Simulation summary

LaH3 (lanthanum trihydride) (Fm-3m), +1% strain applied along the [110] axis / revPBE / volume 11.0 Å³/atom
Bi2Te3 (bismuth(III) telluride) (R-3m), (0001) plane strained biaxially by +0.5% / PBE+D3 / calculated lowest direct band-gap energy E_dir 0.215 eV [experiment: unstrained Bi2Te3 (R-3m): smallest direct gap = 0.18 eV]
ordered In0.8Ga0.2Bi (R3m) / PET-MAD-S 1.6 (machine-learned potential) / E_f -0.07 eV atom⁻¹
ordered InAs0.75P0.25 (P-43m), +2.25% strain along [001], no Poisson relaxation / GFN1-xTB (tight binding) / strain energy per atom 3.039 meV atom⁻¹ / uniaxial stress (tension positive) 1.546 GPa
matlockite-type lanthanum oxychloride, (001) plane strained biaxially by +3% / HSE06@PBE / calculated band gap 6.71 eV
cubic cadmium(II) sulfide (F-43m), (111) plane strained biaxially by -1.5% / HSE06@PBE / calculated lowest direct band-gap energy E_dir 1.891 eV [experiment: unstrained CdS (zincblende, F-43m): band gap = 2.46 eV (300 K, direct)]
germanium-IV, at p = 8 GPa / Tersoff (force field) / volume 19.2 Å³/atom [experiment: Ge (Fd-3m) at ambient pressure: volume = 22.63 Å³/atom (298 K, diffraction)]
InMo2Te8Zr2 (Imm2), (001) plane strained biaxially by +1% / MACE-MPA-0 (machine-learned potential) / volume 29.1 Å³/atom
AlInN4Sc2 (C2/m), +0.8% strain applied along the [100] axis / DFT-PBE (remark: doubtful: the k-points may have missed a band edge, or a crossing of bands) / directionally averaged hole effective mass (harmonic mean) 0.733 m_e
AlGaIn2O4 (P-3m1) / SevenNet-l3i5 (machine-learned potential) / volume 12.8 Å³/atom
AgFeNaO2 (Cmc2_1) / DFT-r2SCAN / maximum site-projected spin moment 3.630 μ_B
Cu2LuY (Fm-3m) / DFT-r2SCAN / average DOS within approximately ±0.2 eV of the Fermi level 0.501 states/eV per atom / average electron speed at the Fermi level 5.773 10⁵ m/s / VRH shear modulus G 39.49 GPa / Hill-averaged Young's modulus 101.7 GPa / C11 132.2 GPa / C12 53.75 GPa
NbSeTe, two-dimensional crystal / DFT-PBE / work function Φ 5.17 eV
HfO8Ti2V (Cmm2), (100) plane strained biaxially by +0.5% / DFT-PBEsol (remark: doubtful) / spin polarization near the Fermi level 93.41 %
C2HfSi (P6_3mc) / DFT-PBEsol / C13 124.9 GPa / C33 269.0 GPa / C44 29.55 GPa
BLiSe2 (P3m1) / SevenNet-l3i5 (machine-learned potential) / volume 18.2 Å³/atom
HgPbSeTe (R3m) / DFT (LDA) / average DOS within approximately ±0.2 eV of the Fermi level 0.296 states/eV per atom / average electron speed at the Fermi level 6.379 10⁵ m/s
ordered W0.6Mo0.4N (P-6m2), +0.8% strain applied along the [11-20] axis / DFT (LDA) / average DOS within approximately ±0.2 eV of the Fermi level 0.551 states/eV per atom
Al2CuRu (P4/mmm) / rev-vdW-DF2 / E_f -0.48 eV atom⁻¹
ZrTiGe2 (P2/m) / LAK / volume 18.2 Å³/atom
Al8Co4Sc (I4/mmm), (110) plane strained biaxially by +1.6% / DFT-PBEsol / volume 13.8 Å³/atom
O5SbTa (Pm) / HSE06@PBE / calculated band gap 2.72 eV
Ag3Hg (Pm-3m) / DFT (LDA) / lowest zone-centre optic mode frequency (negative when imaginary) 91.67 cm-1
Se4SnV (P-3m1), -1% strain applied along the [11-20] axis / PBE+D3(BJ) / lattice parameter along the a axis 3.649 Å / lattice parameter c 23.41 Å / theoretical density 6.014 g cm⁻³ / mean nearest-neighbour (NN) spacing 2.606 Å / shortest V–neighbor distance in the first coordination shell 2.531 Å / maximum first-shell V–neighbour separation r_max 2.553 Å
CoMn3Ni8 (Pmmm) / DFT-PBEsol / theoretical density 8.955 g cm⁻³ / mean nearest-neighbour (NN) spacing 2.462 Å / lattice parameter along the a axis 3.485 Å / b-axis length 3.525 Å / lattice parameter c 10.46 Å / mean distance d_avg of the 12 nearest atoms from the Mn site 2.475 Å
ordered CsI0.75Br0.25 (Im-3m), at p = 1.5 GPa / PW91 / calculated band gap 4.09 eV
hafnon (hafnium orthosilicate), sheared by +3% between the [110] and [001] axes / DFT-PBEsol / strain energy per atom 3.350 meV atom⁻¹ / shearing stress (τ) 3.370 GPa
Cd3Hg3Be5ZnS12 (P31m) / HSE06@PBE / calculated band gap 1.78 eV
AgBiIn2 (P4/mmm) / DFT (LDA) (remark: doubtful) / average DOS within approximately ±0.2 eV of the Fermi level 0.442 states/eV per atom / average electron speed at the Fermi level 9.416 10⁵ m/s
orthorhombic platinum silicide / DFT-PBEsol / average DOS within approximately ±0.4 eV of the Fermi level 0.256 states/eV per atom
Hf2KLaO6 (Amm2), space group Cm before optimization / DFT-PBE / theoretical density 7.430 g cm⁻³ / mean nearest-neighbour (NN) spacing 2.192 Å / lattice parameter along the a axis 8.299 Å / b-axis length 5.811 Å / lattice parameter c 5.848 Å / minimum nearest-neighbour distance for Hf 2.049 Å
GaP (gallium(III) phosphide) (R-3m), (11-20) plane strained biaxially by -0.5% / DFT-HSE06 / calculated band gap 1.45 eV [experiment: GaP (F-43m): band gap = 2.25 eV (p-type)]